Simulation summary

Crystal	Symmetry	System	Functional	Remark	Result	lab value
BiSeBr	Pnma	uniaxial strain ∥ [100]: +0.8%	LDA	-	elastic strain energy 0.086 meV/atom; σ (uniaxial, tension positive) 0.132 GPa	-
ordered In$_{0.5}$Al$_{0.5}$N	P3m1	uniaxial strain ∥ [0001]: +1%	PBE	-	avg. transverse strain ε$_{T}$ -0.235 %	-
SnNb$_{3}$Ge$_{4}$	Pmm2	-	MACE-MPA-0 (machine-learned potential)	-	ΔH$_{f}$ 0.17 eV/atom	-
LiAgH$_{2}$	R$\bar{3}$m	-	PET-MAD-S 1.6 (machine-learned potential)	-	c$_{11}$ 87.99 GPa; c$_{12}$ 55.93 GPa; c$_{13}$ 31.61 GPa; c$_{33}$ 87.07 GPa; c$_{44}$ -0.57 GPa	-
ordered Ba$_{0.5}$Sr$_{0.5}$NbO$_{3}$	P4/mmm	-	SevenNet-0 (machine-learned potential)	-	cell volume per atom 14.0 A^3/atom	-
ordered Sn$_{0.5}$Ge$_{0.5}$	Imm2	-	vdW-DF-C09	-	density of electronic states g(E) within roughly 0.2 eV on either side of the Fermi level 0.055 states/eV per atom	-
Ga2NSb	P-4m2	-	LDA	doubtful	density of electronic states g(E) within roughly 0.2 eV on either side of the Fermi level 0.336 states/eV per atom	-
In$_{4}$Al$_{2}$N$_{3}$Sb$_{3}$	Cm	-	PET-OMat-S (machine-learned potential)	without LO-TO splitting	top zone-centre optical mode 840 cm-1	-
cubic PbHfO3	Pm-3m	-	LDA	-	cell volume per atom 13.6 A^3/atom	PbHfO3 (Pbam): volume = 14.12 Å³/atom (diffraction)
ordered AgCoAl$_{0.5}$Ga$_{0.5}$O$_{3}$	Pmm2	-	PBE	not the ground state	longest Ga bond length in the first coordination shell 1.966 Å	-
Na$_{6}$CdBr$_{8}$	Fm$\bar{3}$m	-	PBEsol	without LO-TO splitting	top zone-centre optical mode 198 cm-1	-
Li$_{2}$NbSbO$_{6}$	R3	-	SevenNet-0 (machine-learned potential)	-	ΔH$_{f}$ -2.06 eV/atom	-